| Formula | Space group | System | Method | Remark | Result | observed |
|---|---|---|---|---|---|---|
| PdSiTe | Pca21 | - | SOGGA | - | Debye temperature from elastic constants 327.9 K | - |
| C10H8Cl2AgI2N2 | P-1 | under biaxial strain of -2.4% in the (001) plane | HSE06+D3(BJ) | - | cell volume per atom 13 Å³ per atom | - |
| Cl (chlorine) | I4/mmm | - | optB88-vdW | - | cell volume per atom 23 Å³ per atom | Cl (Cmce): volume 28.86 Å³/atom (113 K, diffraction) |
| TlAu4Ca5 | P4/mmm | - | DFT (r2SCAN) | - | electronic density of states near the Fermi level (within about 0.2 eV) 0.597 states/eV per atom | - |
| In4Ga2Sb3As3 | P-4m2 | - | DFT (r2SCAN) | - | C44 35.57 GPa; isotropic Poisson ratio (VRH) 0.275; estimated Vickers hardness (empirical correlation) 4.228 GPa; longitudinal wave speed cL in a polycrystal 4.037 km s⁻¹; polycrystalline shear wave velocity 2.250 km s⁻¹; Debye temperature from elastic constants 240.7 K | - |
| Ga3Al3Ag8 | Pm | Pm-ordered, unlike-pair fraction 67% | DFT (PBEsol) | - | cell volume per atom 16 Å³ per atom | - |
| SnCo4Nb8Sb3 | Cm | at the lattice parameters of Hf8Co4SnSb3 | DFT (PBEsol) | - | electronic density of states near the Fermi level (within about 0.4 eV) 0.955 states/eV per atom; spin polarization near the Fermi level 3.17 %; maximum site-projected spin moment 0.670 μ_B | - |
| Sn4SSe2Te | P4/mmm | - | SG4 | - | calculated bandgap energy 0.0 eV | - |
| Fe3Ta2Zr | P4/mmm | spin polarisation off | LDA (VWN) | doubtful: it includes the strain energy of another functional's geometry | E − EFM (reference started ferromagnetic) 2.57 meV per Fe atom | - |
| AlAgY | C2/m | - | DFT (LDA) | doubtful: it includes the strain energy of another functional's geometry | ΔE relative to Imm2 22.56 meV/atom | - |
| Al4AgLi3O8 | R-3m | - | hybrid DFT (HSE06) | - | ΔHf -2.4 eV atom⁻¹ | - |
| Zn3Pb2MgTe6 | P3m1 | - | r²SCAN+D3(BJ) | - | direction-averaged hole mass mh (harmonic mean) 0.488 mₑ | - |
| YAgO2 | P63/mmc | - | DFT (PBEsol) | - | calculated bandgap energy 2.6 eV | - |
| CrCsSO6 | P312 | - | DFT (r2SCAN) | - | net magnetic moment μ 0.1 μ_B/atom | - |
| Bi2Zn2Ca | P-3m1 | - | DFT (PBEsol) | - | electronic density of states near the Fermi level (within about 0.2 eV) 0.075 states/eV per atom | - |
| AgGaKFrCl6 | F-43m | - | DFT (PBEsol) | doubtful | direction-averaged hole mass mh (harmonic mean) 0.631 mₑ | - |